Computed values

formula, space group, case, functional, result, expt.
rock-salt CaSe, Fm-3m, -, PBEsol on HSE06 bands with spin–orbit coupling, direction-averaged μ_e at room temperature 75.32 cm2/V·s; μ_p at room temperature (isotropic average) 45.13 cm2/V·s, -
ordered Ga0.5Al0.5N, #160, -1% uniaxial strain along [1-100], PBEsol on HSE06 bands with spin–orbit coupling, direction-averaged μ_e at room temperature 1313 cm2/V·s; electron mobility along the stress direction at room temperature 1236 cm2/V·s; average μ_e perpendicular to the stress direction at room temperature 1351 cm2/V·s; μ_p at room temperature (isotropic average) 84.87 cm2/V·s; hole mobility along the stress direction at room temperature 179.2 cm2/V·s; 300 K mobility of holes averaged over directions perpendicular to the stress 37.69 cm2/V·s, "Ga0.5Al0.5N (alloy, P63mc): electron mobility 33.6 cm²/(V s) (film, doped, 1.4e+18 carriers per cm³, 295 K, Hall mobility, van der Pauw Hall effect); Ga0.5Al0.5N (alloy, wurtzite, P63mc): hole mobility 2.7 cm²/(V s) (film, 2.2e+17 carriers per cm³, p-type, Mg-doped, on AlN/sapphire template)"